Calculated properties

DFT-PBEsol run on ZnInGaSnN4 in No. 6 finished: volume = 13.4 Å³ per atom
DFT-HSE06 run on Ce3YO in Pm-3m, at 0.5 GPa (remark: without LO-TO splitting) finished: maximum zone-center phonon frequency (no LO-TO splitting) = 355 cm⁻¹
DFT-PBEsol run on SrLaFe2O6 in Fm-3m (remark: doubtful: the cell and its end members may not have kept one structure) finished: E_mix (ref. SrFeO3 and LaFeO3, both Pm-3m) = -38.00 meV/atom
DFT-HSE06 run on Rh5Pb3 in No. 65 finished: volume = 16.9 Å³ per atom
PET-OMAD-S (machine-learned potential) run on CaMg2NSb in No. 123 finished: lowest zone-center optical phonon frequency (negative if imaginary) = 52.65 cm⁻¹
DFT-PBEsol run on LaCo2Ge2 in I4/mmm finished: mass density = 8.072 g/cc, ⟨dNN⟩ = 2.493 angstrom, cell length a = 4.006 angstrom, c = 10.30 angstrom, mean distance d_avg of the 16 nearest atoms from the La site = 3.210 angstrom; vs experiment: a = 4.11, c = 10.26 Å (powder X-ray diffraction)
SOGGA run on PbGeSi in C2/m finished: calculated band gap = 0.00 eV
PET-MAD-S 1.6 (machine-learned potential) run on Zr2HfN in Immm finished: formation energy per atom = -1.00 eV/atom
GW (G0W0@HSE06) run on RbC2N2Br in No. 12, -2.25% biaxial strain parallel to (001) finished: calculated direct band gap = 8.787 eV
DFT-PBEsol run on Ga2AlP2As in No. 119, -1.5% biaxial strain parallel to (001) finished: calculated band gap = 1.18 eV
vdW-DF run on ScZr2Mg in No. 119 (remark: doubtful: it includes the strain energy of another functional's geometry) finished: formation energy per atom = 0.04 eV/atom
HISS run on Hf2TiFe6Sn3 in No. 71 finished: calculated band gap = 2.18 eV